DFT results

HSE06 gives an As4Ga4InN(11-20) slab [No. 160] (film thickness 7.8 Å) a theoretical band gap of 1.55 eV. HSE12s gives a F6FeMgSn(100) slab [No. 5] (film thickness 5.3 Å) a theoretical band gap of 4.73 eV. HSEsol gives a RuTi3(010) slab [No. 71] (film thickness 13.3 Å) a theoretical band gap of 0.00 eV. HSE12 predicts that MgPbSe2 [C2/m] has a theoretical band gap of 1.68 eV. HSE06 gives CCdN2 [No. 12] a theoretical band gap of 3.64 eV. vdW-DF gives Cu6Ir [No. 2] a theoretical band gap of 0.00 eV. HSE06 predicts that CrPd4 [No. 87] (remark: not the ground state) has a theoretical band gap of 0.00 eV. HSE06 predicts that a Ru4Ta5W(101) slab [No. 123] (film thickness 9.4 Å) has a theoretical band gap of 0.00 eV. HSE06 gives the (001) surface of Ti2Rh [Cmcm] (10.9 Å film) a theoretical band gap of 0.00 eV. Experiment gives bulk Ti2Rh (phase not stated) a band gap of 0 eV (a metal, no gap). PBEsol+DMFT predicts that PdCo2NiGe2 [P3m1] has a theoretical band gap of 0.00 eV. HSE06 predicts that AgHg2InSe4 [No. 121] has a theoretical band gap of 0.36 eV. HSE12s predicts that a Bi2Se2Te(100) slab [No. 71] (film thickness 12.7 Å) has a theoretical band gap of 1.38 eV. In experiments on bulk Bi2Se2Te (alloy, R-3m), the band gap is 0.25 eV (ARPES at 10-80 K).